* rhombohedral Mn3CoSi4 [R3, rhombohedral]: r²SCAN+DMFT at 600 K with a fixed double counting visible light transmittance of a 10 nm metal film (DMFT) 29 %, PM-phase bandgap Eg in the DMFT calculation of optical spectra 0.0 eV, ratio of DMFT to DFT optical spectral weight up to 0.5 eV 99 %, DMFT absorption coefficient at 5000 nm 15.2 per μm, reflectivity at 5000 nm (DMFT) 72 %, flat-surface solar absorptivity calculated by DMFT 53.2 %
* tetragonal FeGa [P4/mmm, tetragonal]: r²SCAN+DMFT at 600 K with a fixed double counting visible light transmittance of a 10 nm metal film (DMFT) 26 %, PM-phase bandgap Eg in the DMFT calculation of optical spectra 0.0 eV, ratio of DMFT to DFT optical spectral weight up to 0.5 eV 44 %, DMFT absorption coefficient at 5000 nm 26.1 per μm, reflectivity at 5000 nm (DMFT) 82 %, flat-surface solar absorptivity calculated by DMFT 44.9 %
* Zr2Fe3Si [P63/mmc]: r²SCAN+DMFT at 600 K with a fixed double counting visible light transmittance of a 10 nm metal film (DMFT) 16 %, PM-phase bandgap Eg in the DMFT calculation of optical spectra 0.0 eV, ratio of DMFT to DFT optical spectral weight up to 0.5 eV 86 %, DMFT absorption coefficient at 5000 nm 28.3 per μm, reflectivity at 5000 nm (DMFT) 84 %, flat-surface solar absorptivity calculated by DMFT 36.3 %
* LaCoGe [P4/nmm]: r²SCAN+DMFT at 600 K with a fixed double counting visible light transmittance of a 10 nm metal film (DMFT) 33 %, PM-phase bandgap Eg in the DMFT calculation of optical spectra 0.0 eV, ratio of DMFT to DFT optical spectral weight up to 0.5 eV 91 %, DMFT absorption coefficient at 5000 nm 22.0 per μm, reflectivity at 5000 nm (DMFT) 81 %, flat-surface solar absorptivity calculated by DMFT 50.4 %
* orthorhombic LaFe2Al8 [Pbam, orthorhombic]: r²SCAN+DMFT at 600 K with a fixed double counting visible light transmittance of a 10 nm metal film (DMFT) 19 %, PM-phase bandgap Eg in the DMFT calculation of optical spectra 0.0 eV, ratio of DMFT to DFT optical spectral weight up to 0.5 eV 97 %, DMFT absorption coefficient at 5000 nm 20.0 per μm, reflectivity at 5000 nm (DMFT) 77 %, flat-surface solar absorptivity calculated by DMFT 43.8 %
* tetragonal Rh2FeSn [I4/mmm, tetragonal]: r²SCAN+DMFT at 600 K with a fixed double counting visible light transmittance of a 10 nm metal film (DMFT) 22 %, PM-phase bandgap Eg in the DMFT calculation of optical spectra 0.0 eV, ratio of DMFT to DFT optical spectral weight up to 0.5 eV 121 %, DMFT absorption coefficient at 5000 nm 27.4 per μm, reflectivity at 5000 nm (DMFT) 83 %, flat-surface solar absorptivity calculated by DMFT 38 %
* cubic Co8N [Fm-3m, cubic]: r²SCAN+DMFT at 600 K with no U on the anions and a fixed double counting visible light transmittance of a 10 nm metal film (DMFT) 24 %, PM-phase bandgap Eg in the DMFT calculation of optical spectra 0.0 eV, ratio of DMFT to DFT optical spectral weight up to 0.5 eV 76 %, DMFT absorption coefficient at 5000 nm 43.2 per μm, reflectivity at 5000 nm (DMFT) 90 %, flat-surface solar absorptivity calculated by DMFT 31 %
* cubic Co2FeGa [Fm-3m, cubic]: r²SCAN+DMFT at 600 K with a fixed double counting visible light transmittance of a 10 nm metal film (DMFT) 24 %, PM-phase bandgap Eg in the DMFT calculation of optical spectra 0.0 eV, ratio of DMFT to DFT optical spectral weight up to 0.5 eV 55 %, DMFT absorption coefficient at 5000 nm 19.8 per μm, reflectivity at 5000 nm (DMFT) 78 %, flat-surface solar absorptivity calculated by DMFT 38.4 % [lab value: band gap = 0 eV (metallic, no gap)]
* tetragonal Mn3FeCo4 [P4/mmm, tetragonal]: r²SCAN+DMFT at 600 K with a fixed double counting visible light transmittance of a 10 nm metal film (DMFT) 17 %, PM-phase bandgap Eg in the DMFT calculation of optical spectra 0.0 eV, ratio of DMFT to DFT optical spectral weight up to 0.5 eV 42 %, DMFT absorption coefficient at 5000 nm 30.2 per μm, reflectivity at 5000 nm (DMFT) 85 %, flat-surface solar absorptivity calculated by DMFT 30.4 %
* Mn7PtN2 [P4/mmm]: r²SCAN+DMFT at 600 K with no U on the anions and a fixed double counting visible light transmittance of a 10 nm metal film (DMFT) 27 %, PM-phase bandgap Eg in the DMFT calculation of optical spectra 0.0 eV, ratio of DMFT to DFT optical spectral weight up to 0.5 eV 39 %, DMFT absorption coefficient at 5000 nm 21.6 per μm, reflectivity at 5000 nm (DMFT) 79 %, flat-surface solar absorptivity calculated by DMFT 42.6 %
* fcc Fe23B6: r²SCAN+DMFT at 600 K with a fixed double counting visible light transmittance of a 10 nm metal film (DMFT) 20 %, PM-phase bandgap Eg in the DMFT calculation of optical spectra 0.0 eV, ratio of DMFT to DFT optical spectral weight up to 0.5 eV 86 %, DMFT absorption coefficient at 5000 nm 34.7 per μm, reflectivity at 5000 nm (DMFT) 87 %, flat-surface solar absorptivity calculated by DMFT 33 %
* tetragonal FeCo3Al2 [P4/mmm, tetragonal]: r²SCAN+DMFT at 600 K with a fixed double counting visible light transmittance of a 10 nm metal film (DMFT) 25 %, PM-phase bandgap Eg in the DMFT calculation of optical spectra 0.0 eV, ratio of DMFT to DFT optical spectral weight up to 0.5 eV 73 %, DMFT absorption coefficient at 5000 nm 21.2 per μm, reflectivity at 5000 nm (DMFT) 79 %, flat-surface solar absorptivity calculated by DMFT 40.9 %